Within r2SCAN, from the Fermi surface, Pb4InTe5 (I4/mmm) is found to have a directionally averaged Drude plasma energy of 2.10 eV.
Within r2SCAN+U, the (012) surface of NiC2O4 (P21/c) is found to have an E$_{surf}$ of 0.40 J/m².
Cu1 Se2 Tl1 (I-42d) was studied in r2SCAN+rVV10, where its calculated band gap equals 0.00 eV.
Measurements on CuGaTe2 (I-42d) find a thermal conductivity of 7.4 W/(m K) (300 K). chalcopyrite copper gallium telluride (temperature: 300) was studied in Boltzmann equation in the hybrid HSE06, where its HSE06-BTE ⟨κ$_l$⟩ at room temperature equals 9.89 W/mK, its lowest principal lattice thermal conductivity (LTC) at room temperature from an HSE06 phonon BTE calculation equals 9.74 W/mK, its max/min LTC anisotropy at room temperature (DFT-HSE06 + BTE) equals 1.05, its HSE06-BTE average phonon linewidth normalized by frequency at room temperature equals 1.07 % and its relative weight of the Wigner coherence term in κ$_{lat}$ at room temperature (BTE with the HSE06 hybrid functional) equals 1.29 %.